Task: estimate the PBEsol result for Pd₂NiB₃ (Cmcm, orthorhombic) (uniaxial [010] strain of +1%).
Answer: cell parameter a 3.170 Å, length of lattice vector b 23.40 Å, lattice parameter c 3.047 Å, ρ_calc 8.931 g/cm³, avg. NN distance rNN 1.998 Å and min. B–1NN distance 1.743 Å

Task: estimate the r2SCAN result for RuIrO4 (Cmmm) (remark: doubtful).
Answer: min. Ir–1NN distance 1.966 Å

Task: estimate the PBEsol result for Pb₅S₂Se₂Te (I-4m2, tetragonal) (remark: doubtful: the cell's symmetry or starting geometry may have kept it from a lower structure).
Answer: me* 0.56 m_0

Q: What does PBE give for double perovskite Cs₂NaYBr₆?
A: The theoretical Eg^dir is 4.245 eV.

Task: estimate the SevenNet-0 (machine-learned potential) result for PtTe2 (P-3m1).
Answer: atomic volume 26.4 Å3/atom
Experiment gives it a volume of 24.43 Å³/atom (diffraction).

Q: What does PBE give for zirconium mononitride (ZrN) (Fm-3m, cubic) (in the InN lattice)?
A: The stiffness matrix element C44 is 110.9 GPa, the VRH Poisson's ratio is 0.222, the longitudinal acoustic velocity (polycrystalline average) is 7.183 km/s, the transverse elastic wave velocity in the polycrystal is 4.293 km/s and the θD from the mean sound velocity is 600.8 K.
Experiment gives unstrained ZrN (Fm-3m) a Poisson's ratio of 0.26 and a Debye temperature of 515 K (calorimetric, heat capacity). Experiment gives unstrained ZrN (rock salt, Fm-3m) a C44 of 138 GPa.

Task: estimate the PBE result for MoSSe (P3m1) (remark: doubtful: it includes the strain energy of another functional's geometry).
Answer: formation enthalpy -0.74 eV per atom

Task: estimate the PBE result for Mg₂ZnCd₃SSe₅ (P3m1, trigonal).
Answer: formation enthalpy -0.83 eV per atom

Task: estimate the PBE+D3(BJ) result for Ge₂CO₂ (I-4m2, tetragonal).
Answer: cell parameter a 3.131 Å, lattice parameter c 12.41 Å, ρ_calc 5.168 g/cm³, avg. NN distance rNN 1.846 Å, min. O–1NN distance 1.823 Å and longest O bond length in the first coordination shell 1.823 Å

Q: What does r²SCAN+rVV10 give for W2Se3S (Cm) (-3% biaxial strain in the (100) plane)?
A: The hole effective mass (harmonic mean over directions) is 1.025 m_0, the strain energy is 30.58 meV/atom and the mean in-plane stress (negative in compression) is -8.447 GPa.

Q: What does PBEsol give for Sc₄InGaN₆ (Pm, monoclinic)?
A: The ρ_calc is 5.579 g/cm³, the avg. NN distance rNN is 2.197 Å, the cell parameter a is 5.451 Å, the length of lattice vector b is 3.168 Å, the lattice parameter c is 7.731 Å and the conventional unit cell angle β is 90.96 °.

Q: What does PBEsol give for KZn2Ga (F-43m)?
A: The ρ_calc is 4.811 g/cm³, the avg. NN distance rNN is 2.995 Å, the cell parameter a is 6.916 Å and the ⟨d⟩ from the Zn site to its 8 NNs is 2.995 Å.

Task: estimate the LDA result for Cr₃MnTe₄ (P2/m, monoclinic).
Answer: atomic volume 20.4 Å3/atom

Task: estimate the PBEsol result for Ga₃Al₂InSb₆ (Cm, monoclinic) (uniaxial [100] strain of +1.6%).
Answer: atomic volume 23.6 Å3/atom

Task: estimate the MACE-MPA-0 (machine-learned potential) result for MnMoN₂ (P-6m2, hexagonal) (remark: not the ground state).
Answer: polycrystalline shear modulus in the Voigt-Reuss-Hill approximation 169.1 GPa, polycrystalline Young's modulus (Hill) 418.8 GPa, stiffness matrix element C11 480.9 GPa, stiffness matrix element C12 142.9 GPa, stiffness matrix element C13 133.2 GPa and stiffness matrix element C33 636.8 GPa

Task: estimate the PBE result for MgNi₂AgGe₂ (Pmn2₁, orthorhombic) ([100], [010] shear strain component = +3.38%).
Answer: theoretical Eg 0.00 eV

Q: What does r2SCAN give for L12 Fe₃Pd (Pm-3m, cubic)?
A: The net spin moment is 2.30 Bohr magnetons per atom.

Q: What does PBE+D3(BJ) give for LaNbS₄ (Cm, monoclinic) (pressure: 0.5 GPa)?
A: The longest Nb bond length in the first coordination shell is 2.570 Å and the dilatation ΔV/V is -1.479 %.

Q: What does r2SCAN give for NbTiAl₁₀ (P312, trigonal) (remark: doubtful: it includes the strain energy of another functional's geometry)?
A: The formation enthalpy is -0.21 eV per atom.

Q: What does Stillinger-Weber (force field) give for zincblende mercuric selenide (F-43m, cubic)?
A: The polycrystalline shear modulus in the Voigt-Reuss-Hill approximation is 18.81 GPa, the polycrystalline Young's modulus (Hill) is 50.32 GPa, the stiffness matrix element C11 is 70.47 GPa, the stiffness matrix element C12 is 42.17 GPa, the stiffness matrix element C44 is 22.76 GPa and the VRH Poisson's ratio is 0.338.
As measured, it has a shear modulus of 14.8 GPa (isotropic average of measured elastic constants), a C11 of 59.5 GPa (single crystal, 298 K), a C12 of 44 GPa (300 K), a C44 of 22.7 GPa (zinc blende, 292 K, ultrasound) and a Poisson's ratio of 0.361 (isotropic average of measured elastic constants).

Q: What does MACE-MPA-0 (machine-learned potential) give for Hg4ZnS5 (R3m) (-0.8% biaxial strain in the (10-10) plane)?
A: The atomic volume is 25.5 Å3/atom.

Task: estimate the MACE-MPA-0 (machine-learned potential) result for TiTa₅Ru₆ (P2/m, monoclinic).
Answer: polycrystalline shear modulus in the Voigt-Reuss-Hill approximation 92.03 GPa, polycrystalline Young's modulus (Hill) 245.0 GPa, VRH Poisson's ratio 0.331, longitudinal acoustic velocity (polycrystalline average) 5.169 km/s, transverse elastic wave velocity in the polycrystal 2.597 km/s and θD from the mean sound velocity 345.5 K

Q: What does PBEsol give for gallium trifluoride (GaF₃) (R-3c, rhombohedral)?
A: The ρ_calc is 4.490 g/cm³, the avg. NN distance rNN is 1.901 Å, the cell parameter a is 4.969 Å, the lattice parameter c is 13.15 Å and the ⟨d⟩ from the Ga site to its 6 NNs is 1.901 Å.
Experimentally, GaF3 (R-3c) has a density of 4.47 g/cm³ (trigonal, heated in F2 at 630 C) and a = 5, c = 12.97 Å (VF3 type).

Q: What does r²SCAN+rVV10 give for rocksalt titanium mononitride (Fm-3m, cubic)?
A: The electronic DOS in a window of about ±0.2 eV centered on the Fermi energy is 0.405 states/eV per atom and the mean carrier speed at the Fermi energy is 7.366 10⁵ m/s.